Calculated properties

Crystal  Symmetry  Case  Theory  Computed VBM–CBM gap [eV]  measured
La2BiAlO6  C2/m  -  HSE06@PBE  3.65  -
ordered Ge0.5Si5.5C  R3m  +2.4% equibiaxial strain in (0001), other strain components zero  TPSS  0.00  -
ordered Na0.5Li0.5NbO3  R3  -  HSE06@PBE  5.13  -
ZrSnS3Se  P3m1  biaxially strained by -2.4% in the (0001) plane  GW (G0W0@PBE)  0.79  -
beta-K2CO3  -  uniaxial strain ∥ [010]: +0.5%  HSE06@PBE  5.88  -
Sn3SiO8  C2/m  -  GW (G0W0@PBE)  3.10  -
PbFCl  F-43m  -  PBE  3.82  PbFCl (P4/nmm): band gap 5.2 eV (single crystal, reflection spectroscopy)
ordered Sn3Sb0.5As1.5  R-3m  -  PBE+D3(BJ)  0.00  -
Ge3STe2  I4/mmm  -  r²SCAN+rVV10  0.00  -
ordered Ba0.5Ca0.5SnO3  P4/mmm  constrained to the SrCaSn2O6 lattice  PBE  1.16  -
YInN2  P-3m1  -  PW91  0.77  -
YSeH  P-6m2  biaxially strained by +1% in the (0001) plane  PBE0@PBE  2.82  -
ordered TiSe1.5S0.5  -  sheet  GFN1-xTB (tight binding)  0.43  -
Na2LiGa3S3Se3  P31c  -  PBE  0.97  -
TlBiSSe  C2/m  -  HSE06  0.80  TlBiSSe (trigonal layered, hexagonal setting, S/Se disordered, R-3m): band gap 0.03 eV (2 K, infrared magneto-transmission)
ordered IrPdGe0.5Si0.5  P3m1  biaxially strained by +1.5% in the (10-10) plane  WC  0.00  -